Computed values

Crystal & Space group & expt. & Functional & Result \\
\hline
FeO & P42/m & FeO (cubic, Fm-3m): density 5700 kg/m³ (298 K) & r2SCAN+U & density 5.23 g/cm³ \\
KAlO2 & P212121 & KAlO2 (Pbca): volume 14.35 Å³/atom (diffraction) & DFT (r2SCAN) & volume 14.3 Å³/atom \\
La3TlAs & P63/mmc & - & DFT (r2SCAN) & largest atomic moment 0.20 μB; magnetisation 0.06 T; size of the spin polarisation at Fermi level 53 %; lead of parallel spins over the best other order 4.5 meV per magnetic atom \\
K2Zn(CO3)2 & R-3m & - & r2SCAN+rVV10 & net moment 0.00 μB/atom \\